DFT results

HSE06 run on Al2 Ca1 Pb1 Pt1 (Fmm2) finished: calculated band gap = 0.00 eV
r2SCAN0 run on Bi1 S3 Sc1 (P21/m) finished: calculated band gap = 3.07 eV
DD-r2SCANH run on Cu1 O2 Rb1 (Cmcm), constrained to the CsCuO2 lattice finished: calculated band gap = 4.55 eV
HSE06 run on Se1 Te5 W3 (Cm) finished: calculated band gap = 1.35 eV
HSEsol run on Sc2C (R-3m), on the lattice of Y2C finished: calculated band gap = 0.00 eV
HSE06 run on Ge1 Si4 Sn1 (I-4m2), sheared by +3.6% between the [110] and [001] axes finished: calculated band gap = 0.76 eV
GAM run on hafnium digermanide (HfGe2) (Fddd) finished: calculated band gap = 0.00 eV; vs experimental value: HfGe2 (Cmcm): band gap = 0 eV (a metal, no gap)
HSE06 run on Cs2KRbS2 (P-4m2) finished: calculated band gap = 2.82 eV
HSE06 run on Al1 In1 Sb2 (R3m), ε_biax = -0.75% in the (0001) plane finished: calculated band gap = 1.10 eV
SOGGA run on Al3 Ga2 P2 Sb3 (R3m), at p = 3 GPa finished: calculated band gap = 0.29 eV
HSE06 run on FeB-type hafnium monosilicide finished: calculated band gap = 0.00 eV
r2SCAN+D3(BJ) run on Rb2CaZnF6 (Fm-3m) finished: calculated band gap = 6.41 eV
HSE06 run on cristobalite-type aluminium orthophosphate (I-4), ε_biax = -3% in the (001) plane finished: calculated band gap = 7.69 eV; vs experimental value: unstrained AlPO4 (phase not stated): optical gap = 8.1 eV
r2SCAN run on Ir1 Mn1 Nb1 Ru1 (F-43m) finished: calculated band gap = 0.00 eV
HISS+SOC run on Ag1 As1 Cs2 (Cmcm), ε_biax = +1.5% in the (001) plane finished: calculated band gap = 1.81 eV
PBE0 run on Ba1 Li2 Se2 (P-3m1) finished: calculated band gap = 4.19 eV
HSE06 run on Co1 Ir2 Zr1 (C2/m) finished: calculated band gap = 0.00 eV
HSE06 run on BeZnSi2Sb2P2 (C2) finished: calculated band gap = 0.97 eV
HSE06 run on C1 Ge2 Si4 Sn1 (Pm), ε_biax = -1% in the (001) plane finished: calculated band gap = 0.00 eV
HSE06 run on Ba1 Bi1 I1 O2 (I4mm) finished: calculated band gap = 2.91 eV
HSE06 run on C2 Cd1 N2 Se2 (C2/c) finished: calculated band gap = 3.41 eV
HISS run on Co1 Fe1 Ni2 (P4/mmm), (001) in-plane biaxial strain of +2%, no out-of-plane cell relaxation (remark: doubtful: it relaxed to a cell whose proportions differ from the given one's by over 8%) finished: calculated band gap = 0.00 eV
optB88-vdW run on HfCuSn (F-43m) finished: calculated band gap = 0.00 eV
HSE06 run on Pb1 S2 Sn1 (R-3m) finished: calculated band gap = 0.24 eV; vs experimental value: Pb1 S2 Sn1 (Pnma): optical gap = 1.05 eV
HISS run on Cd5HgS4Te2 (P3m1) finished: calculated band gap = 0.74 eV
LDA run on tellurobismuthite (dibismuth tritelluride), -1.2% axial strain in the [1-100] direction finished: calculated band gap = 0.38 eV; vs experimental value: unstrained Bi2Te3 (rhombohedral tetradymite, R-3m): band gap = 0.15 eV (spectroscopy)
LDA run on Hf1 O6 Sn2 (P-31m), +2.4% [0001] uniaxial strain, lateral dimensions fixed finished: calculated band gap = 2.79 eV
LDA (VWN) run on Au1 Rh1 S2 (R-3m) finished: calculated band gap = 0.56 eV
HSE06 run on α-germanium(II) telluride (R3m), sheared by +0.75% between the [0001] and [1-100] axes finished: calculated band gap = 0.72 eV; vs experimental value: unstrained GeTe (R3m): optical gap = 0.5 eV
HSE06+D3 run on gallium monosulfide (GaS) (Fmm2) finished: calculated band gap = 2.47 eV; vs experimental value: GaS (phase not stated): band gap = 2.5 eV (indirect, bulk)
HSE06 run on Au2 Cs2 Se1 Te3 Zn2 (Cm) finished: calculated band gap = 2.40 eV
HSE06 run on Hg2Al (P21/m) (remark: doubtful: it relaxed to a cell whose proportions differ from the given one's by over 8%) finished: calculated band gap = 0.00 eV